Calculated properties

rhombohedral ZnAlSbTe in R3m, rhombohedral
functional: PET-OMat-S (machine-learned potential)
lowest optical phonon at the zone centre (negative if imaginary): 46.84 cm⁻¹

LaZnAl in P-6m2
functional: GGA-PBEsol
volume: 22.9 Å³ per atom

orthorhombic ZrTa2C2 in Immm, orthorhombic
functional: PET-OMAD-S (machine-learned potential)
remark: without LO-TO splitting
highest zone-center phonon frequency: 654 cm⁻¹

tetragonal LiCu2BiS4 in I-42m, tetragonal, (001)-plane biaxial strain: +0.75%
functional: GGA-PBEsol
lowest optical phonon at the zone centre (negative if imaginary): 66.80 cm⁻¹

delafossite CuAlO2 in R-3m, rhombohedral, uniaxial [0001] strain of +1%
functional: PET-OMat-S (machine-learned potential)
volume: 10.3 Å³ per atom
experiment: unstrained CuAlO2 (R-3m): volume = 10.04 Å³/atom (diffraction)

monoclinic ordered FrCs0.5K1.5Cl3 in C2/m, monoclinic
functional: r²SCAN+D4+SOC
mean electron effective mass: 0.42 electron masses

monoclinic LiSbS in P2_1/m, monoclinic
functional: rSCAN
calculated band gap: 0.00 eV

B4PAsSb2 in Pmm2
functional: r²SCAN
lowest optical phonon at the zone centre (negative if imaginary): 114.1 cm⁻¹

cubic CaGeO3 in Pm-3m, cubic, keeping the CaSiO3 lattice
functional: GGA-PBEsol
static dielectric constant: 20.6
experiment: CaGeO3 (perovskite, Pnma): static permittivity = 25 (approximate, decompressed high-pressure phase, infrared reflectivity)

rhombohedral ordered Sc0.5Ga0.5N in R3m, rhombohedral
functional: DFT-LDA
calculated smallest direct gap: 2.156 eV

orthorhombic La6Cd3In in Pmm2, orthorhombic
functional: GGA-PBEsol
volume: 30.1 Å³ per atom

In3Al2AsN2P2 in Cm
functional: AM05
remark: doubtful: it includes the strain energy of another functional's geometry
formation energy: -0.22 eV per atom